First-principles data

When orthorhombic K2ZrO3(011) surface [Pnma, orthorhombic] is calculated with r2SCAN, the surface energy σ is 0.4 J/m².

When Ti6InBi [Amm2] is calculated with PBEsol, the bulk modulus K is 116 GPa.

When CrVS3 [R-3] is calculated with r2SCAN, the calculated min. direct gap is 0.21 eV.

When Th2S3-type Ti2O3 is calculated with r2SCAN, the V/N is 9 Å3/atom. As measured, Ti2O3 (R-3c) has a volume of 10.44 Å³/atom (diffraction).

When the (10-1) surface of AlSiO3(OH) [P21/c] is calculated with r²SCAN+rVV10, the surface energy σ is 1.2 J/m².

We ran PBEsol+DMFT at 600 K, paramagnetic on Ni2SiO4 [Fd-3m] and found that its maximum instantaneous local moment along a single axis (DMFT) is 1.91 Bohr magnetons, its maximum single-axis long-lived local moment of the paramagnetic phase from DMFT is 1.88 Bohr magnetons and its paramagnetic DFT+DMFT gap is 5.55 eV.

We ran the RPA on formation and cohesion (on r²SCAN's orbitals) on NbRh6Be5 [Immm] and found that its E_coh (RPA) is 5.35 eV/atom and its energy of formation from the elements within the RPA is -0.61 eV/atom.

We ran r2SCAN on monoclinic Sr2BiRuO6 [C2/m, monoclinic] and found that its V/N is 14 Å3/atom.

When gupeiite (Fe3Si) is calculated with r2SCAN, the maximum on-site magnetic moment is 2.65 Bohr magnetons, the saturation magnetisation μ_0M_s is 1.718 T, the unsigned degree of spin polarisation at E_F is 40 % and the energy by which FM order is favored over the best competing order is 80 meV per magnetic atom. In the lab, Fe3Si (Fm-3m) shows an ordered moment of 1.35 μB (DO3 ordered, for Fe, polarized neutron diffraction) and a saturation magnetisation of 1.24 T.

We ran HSE06 on rhombohedral Ca2NBr [R-3m, rhombohedral] and found that its calculated min. direct gap is 3.52 eV and its calculated energy gap including spin-orbit interaction is 3.50 eV.

We ran derived from r²SCAN and from the RPA on formation and cohesion (on r²SCAN's orbitals) on monoclinic HfZrSeS5 [Pm, monoclinic] and found that its RPA–DFT formation energy discrepancy is 0.018 eV/atom.

We ran r2SCAN on orthorhombic YMnO3 [Pnma, orthorhombic] and found that its bulk modulus K is 172 GPa.